## ZrHfCa$_{4}$O$_{8}$ in Pbam, #55
r²SCAN results
B$_{0}$: 135 GPa

## ZrHfO in P2$_{1}$/c, #14
r²SCAN results
B$_{0}$: 177 GPa

## Ta$_{2}$Zr$_{2}$C$_{3}$ in C2/m, #12
r²SCAN results
B$_{0}$: 220 GPa

## double perovskite lanthanum zinc titanate
GGA-PBEsol results
B$_{0}$: 164 GPa

## GaAg$_{5}$ in C2/m, #12
r²SCAN results
B$_{0}$: 100 GPa

## GaRh2V3O12 in P-1
r2SCAN+U results
B$_{0}$: 109 GPa

## trirutile magnesium tantalate
r²SCAN results
B$_{0}$: 195 GPa
experimental value: bulk modulus 205.8 GPa (powder, high-pressure synchrotron X-ray diffraction)

## Cu2Al2SeS3 in C2
r²SCAN results
B$_{0}$: 84 GPa

## LaAgF4 in P4/mmm
r²SCAN results
B$_{0}$: 74 GPa

## ZnCdCa$_{14}$O$_{16}$ in Pmmm, #47
r2SCAN+U results
B$_{0}$: 120 GPa

## ZrHfS$_{2}$ in R$\bar{3}$m, #166
r2SCAN+rVV10 results
B$_{0}$: 151 GPa

## VWO4 in C2/m
r2SCAN+U results
B$_{0}$: 162 GPa

## BaSb$_{2}$ in P2$_{1}$/m, #11
r²SCAN results
B$_{0}$: 32 GPa

## Pt$_{3}$Te$_{2}$ in R32, #155
r2SCAN+rVV10 results
B$_{0}$: 126 GPa

## NbBO4 in I41/amd
r2SCAN+rVV10 results
B$_{0}$: 286 GPa

## eta-Zn$_{2}$Mg
r2SCAN+rVV10 results
B$_{0}$: 78 GPa
experimental value: bulk modulus 60.2 GPa (single crystal, Hill average of measured single-crystal elastic constants)